First-principles data

Crystal, Symmetry, System, Theory, Remark, Result, expt.
Cr3Re, P4/mmm, -, PET-OMat-S (machine-learned potential), -, min. optical phonon freq. at Γ (imag. as negative) 42.61 cm⁻¹, -
KBiHf2O6, Amm2, -, GW (G₀W₀@PBEsol), -, calculated minimum vertical band gap 5.287 eV, -
Zn3Si2GeN6, P31m, +0.8% uniaxial strain parallel to [11-20], PET-OMat-S (machine-learned potential), -, V/N 11.2 Å^3/atom, -
AlVN2H, P-6m2, -, DFT-PBE, -, electronic DOS in a window of about ±0.2 eV centered on the Fermi energy 0.194 states/eV per atom; degree of spin polarisation around EF -26.71 %; largest local magnetic moment (spin contribution) 0.922 Bohr magnetons, -
IrAuRuAl, Pmmm, P = 9 GPa, DFT-PBEsol, -, length of lattice vector a 3.585 angstrom; length of lattice vector b 3.926 angstrom; cell parameter along the c axis 3.961 angstrom; mass per unit volume 15.40 g cm⁻³; mean nearest-neighbor separation 2.658 angstrom, -
L12 Fe3Ge, -, -, revTPSS, -, electronic DOS in a window of about ±0.2 eV centered on the Fermi energy 0.636 states/eV per atom; average Fermi velocity 2.804 10⁵ m/s; degree of spin polarisation around EF -48.52 %; largest local magnetic moment (spin contribution) 2.159 Bohr magnetons, "ordered moment = 2.2 μB (for Fe, magnetization and Mossbauer spectroscopy)"
BaSrSn2S6, Imm2, -, DFT-PBEsol, doubtful: the gap is so narrow that the bands may be crossed or inverted, calculated minimum vertical band gap 0.184 eV, -
ZrHfCN, R3m, on the lattice of TiHfCN, DFT-PBEsol, -, electronic DOS in a window of about ±0.2 eV centered on the Fermi energy 0.214 states/eV per atom; average Fermi velocity 9.132 10⁵ m/s, -
NbRhCoAg, Pmmm, -, MACE-MPA-0 (machine-learned potential), -, G_Hill 80.14 GPa; Hill Young's modulus EH 210.8 GPa; ν_VRH 0.315; longitudinal wave speed cL in a polycrystal 5.403 km/s; S-wave velocity of the polycrystalline material 2.806 km/s; elastic Debye temperature θD 380.9 K, -
Ge2STe, Cm, (100) in-plane biaxial strain of -3%, GW (G₀W₀@PBE), doubtful: the gap is so narrow that the bands may be crossed or inverted, calculated minimum vertical band gap 0.405 eV, -
PNbSb2O10, Pm, -, SevenNet-l3i5 (machine-learned potential), -, min. optical phonon freq. at Γ (imag. as negative) -193.5 cm⁻¹, -
wurtzite HgSe, P63mc, -, PET-OMat-S (machine-learned potential), -, V/N 30.9 Å^3/atom, HgSe (F-43m): volume = 28.15 Å³/atom (diffraction)
PtAl2, Fm-3m, on the lattice of PtIn2, PET-OMat-S (machine-learned potential), -, K0 27 GPa, -
Mg3GeO4, Cm, P = 9 GPa, HSE06@PBE, -, calculated energy band gap 3.29 eV, -
MnZn, Pm-3m, +2% biaxial strain in the (110) plane, WC, -, electronic DOS in a window of about ±0.2 eV centered on the Fermi energy 0.514 states/eV per atom; average Fermi velocity 3.012 10⁵ m/s; degree of spin polarisation around EF -17.24 %; largest local magnetic moment (spin contribution) 2.974 Bohr magnetons; energy difference ΔE with respect to the unstrained lattice 8.157 meV/atom; average in-plane stress (tensile positive) 5.050 GPa, "unstrained Mn0.50Zn0.50 (alloy, β1, CsCl type, Pm-3m): ordered moment = 3.4 μB (for Mn, canted, total Mn moment, neutron diffraction)"
Cu2ScGaO4, P-3m1, -, DFT-PBE, -, K0 138 GPa, -
NiFe, R-3m, -, DFT-PBEsol, -, E_form 0.01 eV/atom, -
delta′-Ti2N, -, (001) in-plane biaxial strain of -3%, DFT-PBE, -, length of lattice vector a 4.024 angstrom; cell parameter along the c axis 9.029 angstrom; mass per unit volume 4.986 g cm⁻³; mean nearest-neighbor separation 2.020 angstrom; d_min(N–first shell) 2.020 angstrom; longest N–X distance (X = first-shell neighbor) 2.076 angstrom, "unstrained Ti2N (I41/amd): a = 4.14, c = 8.805 Å (diffraction); unstrained Ti2N (P42/mnm): density = 4.91 g/cm³ (X-ray density)"
GaS, -, isolated sheet, HSE06@PBE, -, calculated energy band gap 3.14 eV, -
wurtzite MgTe, P63mc, -2.4% biaxial strain in the (0001) plane, DFT (LDA), -, calculated minimum vertical band gap 2.244 eV, "unstrained MgTe (β, wurtzite, P63mc): band gap = 3.49 eV (direct)"
anatase HfO2, -, -, DFT-PBEsol, without LO-TO splitting, maximum zone-center phonon frequency (no LO-TO splitting) 656 cm⁻¹, HfO2 (P21/c): highest zone-centre phonon = 773 cm⁻¹ (Raman scattering)
InGa3Sb4, Pmm2, +5.4% shear deformation between [001] and [100], DFT-PBEsol, -, energy difference ΔE with respect to the unstrained lattice 9.191 meV/atom; tangential stress 1.861 GPa, -
Pb2Mn2PAs, Pmm2, -, DFT-PBEsol, -, electronic DOS in a window of about ±0.2 eV centered on the Fermi energy 0.680 states/eV per atom; largest local magnetic moment (spin contribution) 2.797 Bohr magnetons, -
beta-Si3N4, P63/m, -, vdW-DF-cx, -, me* 0.49 m_0, "Si3N4 (amorphous): electron mass = 0.5 m_e (film, approximate value)"